Calculations on a Si_Al center in rhombohedral Bi2FeAlO6 in R3 (1 out of 4) with GGA-PBEsol yield a lattice constant a of 5.476 Å, a c-axis lattice parameter of 13.47 Å, a mean distance between the dopant and its 6 nearest neighbours of 1.819 Å and a lattice volume change on a per-atom basis of -0.565 %.

Calculations on a P_Te center in triclinic Te2Se in P1 (1 out of 18) with GGA-PBE yield a lattice constant a of 4.533 Å, a lattice parameter b of 4.344 Å, a c-axis lattice parameter of 5.609 Å, a mean distance between the dopant and its 2 nearest neighbours of 2.462 Å and a lattice volume change on a per-atom basis of -2.466 %.

With r2SCAN+D3(BJ), we obtain for a Br_S center (site 3 of 4) in trigonal ordered W0.5Mo0.5S2 in P-3m1 (1 out of 32) a lattice constant a of 3.170 Å, a c-axis lattice parameter of 24.83 Å, a mean distance between the dopant and its 3 nearest neighbours of 2.643 Å and a lattice volume change on a per-atom basis of 0.441 %.

With GGA-PBEsol, we obtain for cubic gadolinium dodecaboride in Fm-3m a lattice constant a of 7.474 Å, a mass per unit volume of 4.566 g/cm^3, an average nearest-neighbor distance of 1.800 Å and a minimum nearest-neighbour distance of 1.718 Å. As measured, it has a = 7.524 Å and a density of 4.475 g/cm³ (cubic, theoretical density).